V2Mo2O11 (space group R-3m), uniaxial [0001] strain of -1.5%, laterally clamped; PBE+D3(BJ); mean electron mass: 0.64 m_e
InB2AlN4 (space group P3m1); DFT-PBEsol; hole mass (harmonic mean over directions): 0.851 m_e; shear modulus (Hill average): 74.96 GPa; Young's modulus (Hill average): 201.5 GPa; elastic constant C11: 282.7 GPa; elastic constant C12: 187.6 GPa
MnSe (space group Fm-3m), at 3 GPa; DFT-r2SCAN; net moment: 2.48 μB/atom
SrTl (space group Pm-3m), biaxially strained by -1.2% in the (001) plane; MACE-MPA-0 (machine-learned potential); lowest optical phonon at the zone centre (negative if imaginary): 83.89 cm⁻¹
Fe9Co5Ni2 (space group P4/mmm), [100] axis strained uniaxially by -1.2%; MEAM (force field); energy relative to the unstrained cell: 0.327 meV/atom; uniaxial stress, positive in tension: -0.767 GPa
InAlO3 (space group R32); DFT (LDA) (remark: doubtful); hole mass (harmonic mean over directions): 1.716 m_e
CoPd (space group P-6m2), +1.5% uniaxial strain along [0001], other dimensions held; MACE-MPA-0 (machine-learned potential); energy relative to the unstrained cell: 2.895 meV/atom; uniaxial stress, positive in tension: 4.507 GPa
CaPbPt3O8 (space group R3m); PBE0@PBE; calculated smallest direct gap: 2.761 eV
LiAg2Al (space group Fm-3m); rSCAN; density of states within about 0.2 eV of the Fermi level: 0.260 states/eV per atom; mean Fermi velocity: 12.71 10⁵ m/s
ordered Sn0.25Si0.75C (space group P-43m), [111] axis strained uniaxially by -1.2%; GFN1-xTB (tight binding); calculated band gap: 2.04 eV
Au2Pb (space group Fd-3m), +3.6% biaxial strain in the (110) plane, other dimensions held; DFT (LDA); energy relative to the unstrained cell: 38.28 meV/atom; mean in-plane stress, positive in tension: 7.460 GPa
tetragonal SrC2 (space group I4/mmm); DFT-PBE (remark: without LO-TO splitting); top optical phonon: 1857 cm-1; vs lab value: highest zone-centre phonon = 1852 cm⁻¹ (Raman)
ordered Cd0.5Zn0.5Se (space group P-4m2); DFT-PBE; volume: 26.5 Å³/atom
Au2O3 (space group Fdd2), +1.6% uniaxial strain along [001]; DFT-PBEsol; mean electron mass: 0.93 m_e
Ag3SnP7 (space group P21/m); PET-OMat-S (machine-learned potential); volume: 20.6 Å³/atom; vs lab value: volume = 19.82 Å³/atom (diffraction)
Y2Al3BN6 (space group Cm), at 3 GPa; DFT-r2SCAN (remark: doubtful); hole mass (harmonic mean over directions): 3.368 m_e
Mg6SiO8 (space group P63mc); DFT-PBEsol; energy of formation: -2.21 eV/atom
Zr3CN (space group R-3); DFT-r2SCAN; lattice constant a: 5.697 Å; lattice constant c: 15.97 Å; density: 6.651 g/cm³; mean distance to the nearest neighbour: 2.289 Å; shortest distance from N to its first shell of neighbours: 2.288 Å; longest distance from N to its first shell of neighbours: 2.325 Å
ordered Ta0.5Nb0.5Te4 (space group P422); LAK; volume: 32.0 Å³/atom
cubic BaSnO3 (space group Pm-3m); DFT-PBEsol; volume: 14.0 Å³/atom; vs lab value: volume = 13.87 Å³/atom (diffraction)
6H-ZnS (space group P63mc), P63mc (form 2) before relaxation; DFT-PBE (remark: without LO-TO splitting); top optical phonon: 327 cm-1; vs lab value: ZnS (F-43m): highest zone-centre phonon = 276.9 cm⁻¹ (inelastic neutron scattering at room temperature)
ordered Ca0.5Sr0.5TiO3 (space group Amm2), biaxially strained by -3% in the (001) plane; r²SCAN+D3(BJ)-ATM; energy relative to the unstrained cell: 26.60 meV/atom; mean in-plane stress, positive in tension: -12.60 GPa
ordered Zn0.5Cd0.5Bi2O6 (space group Pm), biaxially strained by -0.8% in the (100) plane; DFT-PBE; volume: 14.4 Å³/atom
PtCu2 (space group P-3m1), biaxially strained by +1% in the (0001) plane; EAM (force field); lowest optical phonon at the zone centre (negative if imaginary): 72.43 cm⁻¹
In4AlP5 (space group R3m), +1% uniaxial strain along [0001]; PET-OMat-S+D3(BJ) (machine-learned potential); energy relative to the unstrained cell: 0.852 meV/atom; uniaxial stress, positive in tension: 1.141 GPa
Zn4Ga2O7 (space group P63/mmc); MACE-MPA-0 (machine-learned potential); lowest optical phonon at the zone centre (negative if imaginary): 25.32 cm⁻¹
ScInGa2O6 (space group R3), biaxially strained by +1.6% in the (0001) plane; DFT-PBEsol; calculated band gap: 2.33 eV
ordered Na0.5Li0.5FeSb (space group P4mm), at the lattice parameters of NaLiFe2As2; DFT-PBEsol; density of states within about 0.2 eV of the Fermi level: 0.781 states/eV per atom; largest spin moment on one atom: 1.304 μB
PtPdSe4 (space group P21/c), [001] axis strained uniaxially by -1.6%; DFT-PBEsol; volume: 21.7 Å³/atom
CuP2 (space group P21/c), [010] axis strained uniaxially by +1.6%; DFT-PBEsol; volume: 15.7 Å³/atom; vs lab value: unstrained CuP2 (P21/c): volume = 16.14 Å³/atom (diffraction)
ordered Hg0.5Zn0.5S (space group P3m1), +1% biaxial (10-10) strain at constant perpendicular cell length; HSE06@PBE; calculated smallest direct gap: 1.368 eV
Mg3FeF8 (space group Cmmm), [010]–[100] shear strain: +3.6%; DFT-PBEsol; net moment: 0.33 μB/atom